Task: estimate the PET-OMat-S+D3(BJ) (machine-learned potential) result for B6SbP5 (P31m, no. 157).
Answer: bulk modulus 153 GPa

Task: estimate the DFT-PBEsol result for K4Na2PAs (P-6m2) (on the lattice of K4Na2PSb).
Answer: lowest optical phonon at the zone centre (negative if imaginary) 59.08 cm⁻¹

Task: estimate the DFT-PBEsol result for TaNb2C2 (P4/mbm, no. 127).
Answer: bulk modulus 285 GPa

Q: What does PBEsol+DMFT give for Ti2WZn (Fm-3m)?
A: The largest lasting moment of a d shell in the paramagnet is 0.117 μB, the largest instantaneous moment of a d shell is 1.631 μB and the mass enhancement of the quasiparticles is 1.096.

Task: estimate the MACE-MPA-0 (machine-learned potential) result for Gd3Sc3TeO12 (R3, no. 146).
Answer: formation energy -3.19 eV/atom

Task: estimate the rVV10 result for NbHgI4 (C2/m, no. 12).
Answer: formation energy -0.65 eV/atom

Task: estimate the SevenNet-l3i5 (machine-learned potential) result for NbRuNiAl (I-4m2, no. 119).
Answer: formation energy -0.52 eV/atom

Q: What does MACE-MPA-0 (machine-learned potential) give for Ti2TaCu3 (Pmmm)?
A: The volume is 14.6 Å³/atom.

Task: estimate the DFT-r2SCAN result for Ag2HgGeSe3Te (Cm, no. 8).
Answer: shortest distance from Ag to its first shell of neighbours 2.619 Å and longest distance from Ag to its first shell of neighbours 2.787 Å

Task: estimate the DFT-PBEsol result for TiMo2 (P4/nmm, no. 129).
Answer: elastic constant C33 306.8 GPa, elastic constant C44 77.32 GPa, Drude plasma energy (mean over directions) 5.218 eV, Drude plasma energy (in the basal plane) 5.704 eV, Drude plasma energy (along c) 4.075 eV and resistivity times mean free path, ρλ (mean over directions) 7.760 10⁻¹⁶ Ω m²

Task: estimate the r2SCAN+rVV10 result for RuRh (Pmma, no. 51).
Answer: volume 13.5 Å³/atom

Task: estimate the r2SCAN-L result for TaVGa (Imma, no. 74) (+1% (100) biaxial strain).
Answer: density of states within about 0.2 eV of the Fermi level 0.733 states/eV per atom

Task: estimate the mBEEF result for NbCoNiAl (F-43m, no. 216) (under 6 GPa pressure).
Answer: density of states within about 0.2 eV of the Fermi level 0.632 states/eV per atom, mean Fermi velocity 3.117 10⁵ m/s, spin polarisation near the Fermi level -50.84 % and largest spin moment on one atom 1.416 μB

Task: estimate the DFT-r2SCAN result for ScKF4 (P4/mmm, no. 123).
Answer: volume 13.4 Å³/atom
As measured, ScKF4 (C2/m) has a volume of 16.71 Å³/atom (293 K, diffraction).

Task: estimate the EAM (force field) result for γ′-Ni3Al (+0.8% (001) biaxial strain).
Answer: energy relative to the unstrained cell 0.683 meV/atom and mean in-plane stress, positive in tension 1.132 GPa

Task: estimate the vdW-DF-cx result for PbTiF6 (Fm-3m).
Answer: hole mass (harmonic mean over directions) 0.681 m_e, shear modulus (Hill average) 13.49 GPa, Young's modulus (Hill average) 37.43 GPa, elastic constant C11 142.2 GPa and elastic constant C12 11.57 GPa

Task: estimate the MACE-MPA-0 (machine-learned potential) result for Ag2HgSnS2Te2 (C2, no. 5).
Answer: bulk modulus 36 GPa

Q: What does DFT-HSE06 give for BaCa2Sb2 (P-3m1, no. 164)?
A: The formation energy is -1.21 eV/atom.

Task: estimate the MACE-MPA-0 (machine-learned potential) result for NbCrN (P4/nmm) (+2% uniaxial strain along [001], other dimensions held).
Answer: energy relative to the unstrained cell 4.060 meV/atom and uniaxial stress, positive in tension 6.173 GPa

Q: What does AM05 give for VTaNb (I4mm, no. 107)?
A: The formation energy is 0.04 eV/atom.

Q: What does RPA@r2SCAN give for Pt2Al3 (P-3m1, no. 164)?
A: The formation energy is -1.03 eV/atom.
Measurements on it find a formation enthalpy of -475 kJ/mol (quoted from the de Boer and Pretorius compilations).

Q: What does vdW-DF3-opt1 give for Hg2Zn3S5 (R3m)?
A: The volume is 21.7 Å³/atom.

Q: What does DFT-PBEsol give for LiBaAs (P63/mmc, no. 194)?
A: The lowest optical phonon at the zone centre (negative if imaginary) is 62.87 cm⁻¹.

Task: estimate the HISS result for MnPtF6 (R-3).
Answer: volume 14.3 Å³/atom
In the lab, it shows a volume of 13.30 Å³/atom (diffraction).

Q: What does vdW-DF2 give for CaCrMnP2 (I-4m2) (-1.5% biaxial strain in the (100) plane)?
A: The density of states within about 0.2 eV of the Fermi level is 0.492 states/eV per atom, the spin polarisation near the Fermi level is 4.25 % and the largest spin moment on one atom is 1.698 μB.

Q: What does DFT-PBEsol give for Y2Ni2Ga (Immm, no. 71)?
A: The lowest optical phonon at the zone centre (negative if imaginary) is 127.9 cm⁻¹.

Task: estimate the DFT-PBEsol result for Ta3In (P4/mmm).
Answer: bulk modulus 169 GPa

Q: What does PET-MAD-S 1.6 (machine-learned potential) give for Si3C (P63mc, no. 186)?
A: The formation energy is 0.28 eV/atom.

Task: estimate the DFT-HSE06 result for MgZn4Te3Se2 (P1, no. 1) (remark: doubtful: it includes the strain energy of another functional's geometry).
Answer: energy of mixing from MgZn4Se5 and MgZn4Te5 in the I-4 structure 20.20 meV/atom

Q: What does PET-OMAD-S (machine-learned potential) give for Hf3CN2 (P-62m, no. 189) (remark: without LO-TO splitting)?
A: The highest zone-center phonon frequency is 552 cm-1.

Task: estimate the DFT-PBEsol result for InGaBP3 (Cm, no. 8).
Answer: mean electron effective mass 0.35 m_e

Task: estimate the DFT-r2SCAN result for TlTaF6 (R-3m, no. 166).
Answer: volume 16.9 Å³/atom